Calculated properties

[r²SCAN+D3(BJ)] TaWSSe3 (P-3m1), at 2 GPa: mean atomic volume = 19.9 Å³ per atom
[rVV10] Ar (Fm-3m), at 2 GPa: mean atomic volume = 28.2 Å³ per atom
[r²SCAN+D3(BJ)] C3H4I2O2 (P2_1/c), pressurized to 0.5 GPa: mean atomic volume = 15.6 Å³ per atom; vs experiment: C3H4I2O2 (P21/c) at ambient pressure: volume = 16.35 Å³/atom (130 K, diffraction)
[LDA] CdHg4S2Se3 (Imm2): mean atomic volume = 26.7 Å³ per atom
[MACE-MPA-0 (machine-learned potential)] GaMnTiC (P-6m2): mean atomic volume = 12.2 Å³ per atom
[PET-OMat-S (machine-learned potential)] HoTlSe2 (R-3m): mean atomic volume = 29.3 Å³ per atom
[HSE12s] cubic niobium stannide, (110) biaxial strain, ε = -3%: mean atomic volume = 17.9 Å³ per atom; vs experiment: unstrained Nb3Sn (Pm-3n): volume = 18.33 Å³/atom (diffraction)
[rVV10] Ge6H16O4P2 (P-1): mean atomic volume = 13.3 Å³ per atom
[vdW-DF3-opt2] A15 IrV3: mean atomic volume = 13.4 Å³ per atom; vs experiment: volume = 13.70 Å³/atom (diffraction)
[r²SCAN+D3(BJ)] C18H10Cl2N2 (P2_1/c): mean atomic volume = 10.1 Å³ per atom; vs experiment: volume = 10.05 Å³/atom (113 K, diffraction)
[SevenNet-l3i5 (machine-learned potential)] SnGaCa (P6_3/mmc): mean atomic volume = 26.1 Å³ per atom
[PBEsol] Ga5CoU (P4/mmm): mean atomic volume = 16.4 Å³ per atom; vs experiment: volume = 17.21 Å³/atom (diffraction)
[PBEsol] VIn3O7 (R3m): mean atomic volume = 14.8 Å³ per atom
[HSE06] HgSb2SeSCl2 (Cm), (100) biaxial strain, ε = +1%: mean atomic volume = 31.4 Å³ per atom
[MACE-MPA-0 (machine-learned potential)] ScTiCoZn (P4mm): mean atomic volume = 15.6 Å³ per atom
[PET-OMat-S (machine-learned potential)] iron platinum (Amm2): mean atomic volume = 14.1 Å³ per atom; vs experiment: FePt (P4/mmm): volume = 13.80 Å³/atom (diffraction)